Calculated properties

MACE-MPA-0 (machine-learned potential) gives Fe2CoNi in Pmmm a bulk elastic modulus of 147 GPa.
r2SCAN+D3(BJ) gives the B1 CsCl (001) surface (t_film = 6.9 Å) (remark: doubtful: it includes the strain energy of another functional's geometry) a surface energy σ of 0.15 J/m^2.
MACE-MPA-0 (machine-learned potential) gives magnesium cadmium oxide (MgCd3O4) in Pm-3m a volume of 12.9 Å³/atom.
DFT-LDA gives a neutral H interstitial in Sc2PbSnO6 in R3 (30-atom cell) a calculated largest energy gap near the Fermi level of 1.262 eV and a calculated ε(lowest unoccupied) − ε(highest occupied) of 0.000 eV.
revPBE predicts that Pd2GeSi in Pmn2_1 (remark: doubtful: it includes the strain energy of another functional's geometry) has a ΔH_f of -0.39 eV atom⁻¹.
GGA-PBEsol gives the (100) surface of magnesium gallium nitride (MgGaN) in P4/nmm (t_film = 7.9 Å) a DOS within ~0.2 eV of E_F of 0.191 states/eV per atom.
rSCAN predicts that TiCrC2 in R-3m has a DOS within ~0.4 eV of E_F of 0.532 states/eV per atom.
DFT-LDA predicts that Re substituting for Mo (site 2 of 2) in WMo3S8 in P-6m2 (16.7% Re) (remark: doubtful) has a net μ_spin per cell of 0.001 μB and a max. atomic spin moment m_s of 0.001 μB.
GGA-PBE gives potassium magnesium arsenide (KMgAs) in P4/nmm an a-axis lattice constant of 4.577 Å, a unit-cell parameter c of 7.869 Å, a volumetric mass density of 2.787 g/cm3, a nearest-neighbor distance averaged over all atoms of 2.988 Å and a minimum interatomic distance of 2.740 Å. When it is measured, a = 4.546, c = 7.716 Å.
RPBE predicts that Te replacing I in NaCl-type KI (1-in-16 replacement) has a net μ_spin per cell of 1 μB and a max. atomic spin moment m_s of 0.336 μB.
DFT-LDA gives a neutral missing N atom (next to 3 Ga and 1 In) in indium gallium aluminum nitride (InGaAlN3) in P3m1 (24-atom host supercell) (remark: doubtful) a net μ_spin per cell of 0.000 μB and a max. atomic spin moment m_s of 0.000 μB.
r²SCAN predicts that the (100) surface of In2AlSb3 in I-4m2 (4.6 Å film) has an E_vac − E_CBM of 3.75 eV.
PET-OMat-S (machine-learned potential) predicts that Mg3AsSb in Pmm2 has a bulk elastic modulus of 39 GPa.
GGA-PBEsol predicts that a sheet of BN in P-6m2 (2-layer stack) (remark: doubtful) has a valence band maximum below the vacuum level of 6.02 eV.
HSE06@PBE predicts that a sheet of Sb2SeTe2 in R3m (1 layer) (remark: doubtful) has an E_vac − E_CBM of 3.81 eV.
GGA-PBE predicts that the (010) surface of lithium gallium aluminum oxide (Li2GaAlO4) in C2/m (t_film = 5.8 Å) has a nearest-neighbor distance averaged over all atoms of 1.866 Å, a slab thickness d between the centres of the outermost atoms of 4.803 Å and a minimum interatomic distance of 1.760 Å.
r²SCAN gives a sheet of HfZrSe2Te2 in P2/m (1 layer) an electron work function of 5.00 eV.
DFT-LDA predicts that a neutral O interstitial in MoWS4 in P-6m2 (24-atom cell, from the pure elements) (remark: doubtful: it includes the strain energy of another functional's geometry) has an E_f of 0.96 eV.
DFT-LDA predicts that a neutral O vacancy (3-fold site) in a sheet of PdSeO3 (20-atom cell, from the pure elements) (remark: doubtful: it includes the strain energy of another functional's geometry) has an E_f of 2.74 eV.
MACE-MPA-0 (machine-learned potential) predicts that the orthorhombic FeTe2 (110) surface (t_film = 11.9 Å) has a surface energy σ of 0.50 J/m^2.
DFT-LDA predicts that a sheet of SnPtS2Se2 in Pm (1 ML) has a reciprocal of the direction-averaged inverse hole effective mass of 0.408 mₑ.
GGA-PBEsol gives the (100) surface of NaYBi intermetallic in I4/mmm (t_film = 9.6 Å) a surface energy σ of 0.65 J/m^2.
SevenNet-l3i5 (machine-learned potential) gives Mg3ZnSi4N8 in R-3m a bulk elastic modulus of 219 GPa.
PBE+D3(BJ) predicts that a sheet of indium gallium selenide (InGa3Se4) in P2_1/m (1 ML) (remark: doubtful) has an E_vac − E_CBM of 4.00 eV.